Simulation summary

In2GaAlP4 in Pm, no. 6 by PET-OMAD-S (machine-learned potential) → volume 22.8 Å³/atom
CdZnPb2As4 in I-4, no. 82 by r²SCAN → volume 28.3 Å³/atom
Ba2MgAu in P4/mmm by r2SCAN+SOC → theoretical band gap 0.00 eV
half-Heusler YNiSb, under biaxial strain of -2.4% in the (001) plane by PBEsol → theoretical band gap 0.23 eV
SrCa2SSe2 in Immm, -3.6% biaxial strain in the (001) plane, other dimensions held by HSE06 → frequency of the lowest Γ-point optical mode (negative values denote imaginary frequencies) 116.0 cm^-1
Mo3RuN4 in P-3m1, no. 164 by PBEsol (remark: without LO-TO splitting) → maximum zone-center phonon frequency (no LO-TO splitting) 611 cm^-1
Mg2CdO3 in P-3m1, no. 164, under 6 GPa by PBEsol → theoretical band gap 2.20 eV
Pb2F2ClBr in P4mm, no. 99 by r²SCAN → crystal density 7.306 g/cm³, mean nearest-neighbour distance 2.734 angstrom, a-axis lattice constant 4.135 angstrom, c lattice constant 7.547 angstrom, mean bond length between the Pb site and its 4 nearest neighbours 2.541 angstrom
Cd3S2Se in Immm, no. 71, under 0.5 GPa by PBEsol (remark: without LO-TO splitting) → maximum zone-center phonon frequency (no LO-TO splitting) 239 cm^-1
wurtzite BP in P63mc, no. 186, under uniaxial strain of -2.4% in the [0001] direction by SOGGA11 (remark: without LO-TO splitting) → maximum zone-center phonon frequency (no LO-TO splitting) 828 cm^-1 [experiment: unstrained BP (zinc blende, F-43m): highest zone-centre phonon 794 cm⁻¹ (300 K, Raman scattering)]
Cd5SSeTe3 in R3m, no. 160, under uniaxial strain of -1.6% in the [0001] direction by Stillinger-Weber (force field) → volume 30.5 Å³/atom
WRuCo2 in I-4m2, no. 119 by PET-OMat-S (machine-learned potential) → C44 163.9 GPa, Voigt-Reuss-Hill Poisson ratio ν_VRH 0.279, v_L (polycrystal) 5.608 km/s, transverse sound velocity v_t of the polycrystalline aggregate 3.105 km/s, Θ_D (elastic) 440.9 K
Ga2SnGeSe2 in R3m, no. 160 by rVV10 → bulk modulus K 33 GPa
1T-TaS2, under uniaxial strain of +2.4% in the [11-20] direction by r2SCAN+D3(BJ) → a-axis lattice constant 3.370 angstrom, c lattice constant 5.901 angstrom, crystal density 6.915 g/cm³, mean nearest-neighbour distance 2.462 angstrom, shortest S–neighbor distance in the first coordination shell 2.462 angstrom, maximum first-shell S–neighbour separation r_max 2.474 angstrom [experiment: unstrained TaS2 (1T, P-3m1): a = 3.346, c = 5.859 Å; unstrained TaS2 (1s, P-3m1): density 7.16 g/cm³ (x-ray)]
Al5PAs4 in I-4m2, no. 119 by r²SCAN → frequency of the lowest Γ-point optical mode (negative values denote imaginary frequencies) 78.90 cm^-1
MnRh4 in I4/m, no. 87 by PET-OMat-S (machine-learned potential) (remark: not the ground state) → Voigt–Reuss–Hill shear modulus 111.2 GPa, aggregate Young's modulus Y (VRH) 269.5 GPa, C11 278.4 GPa, C12 81.95 GPa, C13 107.5 GPa, C33 254.1 GPa
TaO2H in R3m, no. 160 by LDA → theoretical band gap 3.02 eV
Cu2TlAlTe4 in I-42m, no. 121 by PET-OMAD-S+D3(BJ) (machine-learned potential) → frequency of the lowest Γ-point optical mode (negative values denote imaginary frequencies) 39.03 cm^-1, mean κ_lat (T = 300 K) 4.763 W/(m K), 300 K lattice thermal conductivity (LTC) transverse to the c axis 5.073 W/(m K), κ_ph ∥ c at 300 K 4.144 W/(m K), average lattice thermal conductivity of the isotopically pure crystal at 300 K 4.807 W/(m K)
AuInSn2 in P4/mmm, no. 123 by vdW-DF2 (remark: without LO-TO splitting) → maximum zone-center phonon frequency (no LO-TO splitting) 82 cm^-1
Ir3In in Pm-3m, on the lattice of Pt3In by PET-MAD-S 1.6 (machine-learned potential) (remark: without LO-TO splitting) → maximum zone-center phonon frequency (no LO-TO splitting) 174 cm^-1
Ba3P2O8 in R-3m by PBEsol → volume 14.4 Å³/atom [experiment: volume 14.54 Å³/atom (diffraction)]
MgMnC2O6 in R-3, no. 148, -1.5% biaxial (10-10) strain at constant perpendicular cell length by PET-OMat-S (machine-learned potential) → frequency of the lowest Γ-point optical mode (negative values denote imaginary frequencies) 170.5 cm^-1
La3GaO in P4/mmm, no. 123 by vdW-DF-cx → volume 23.9 Å³/atom
hexagonal La2O3, under uniaxial strain of +0.75% in the [1-100] direction by PBEsol → static relative permittivity 26.8 [experiment: unstrained La2O3 (hexagonal, P-3m1): static permittivity 30]
ZrRuPdSi2 in I-4m2 by PBEsol → volume 15.3 Å³/atom
InGa3AsSb3 in R3m, no. 160, under biaxial strain of -3% in the (0001) plane by HSE06 → theoretical band gap 0.00 eV
AgLi4NBr2 in R-3m, no. 166 by PBEsol (remark: doubtful) → static relative permittivity 12.4
Ag2ZrCl6 in R-3, no. 148, under biaxial strain of -1% in the (0001) plane by r2SCAN+D3(BJ) → ε_zz (z normal to the (0001) plane) 1.009 %
Ta2TiMoP4 in Pmm2, no. 25 by SCAN → density of electronic states g(E) within roughly 0.2 eV on either side of the Fermi level 0.222 states/eV per atom
MgZn2O3 in I-4m2, +2% biaxial strain in the (001) plane, other dimensions held by LDA → theoretical band gap 1.51 eV [experiment: MgZn2O3 (alloy, P63mc): band gap 3.99 eV (film, optical transmission)]
Hf3VP4 in P3m1 by SevenNet-l3i5 (machine-learned potential) → C44 99.66 GPa, Voigt-Reuss-Hill Poisson ratio ν_VRH 0.327, v_L (polycrystal) 4.939 km/s, transverse sound velocity v_t of the polycrystalline aggregate 2.504 km/s, Θ_D (elastic) 324.9 K
Cs2LiInCl6 in P-3m1, no. 164, under uniaxial strain of +1.5% in the [1-100] direction by r2SCAN+D3(BJ)-ATM → theoretical smallest valence-to-conduction band gap at the same k-point 4.239 eV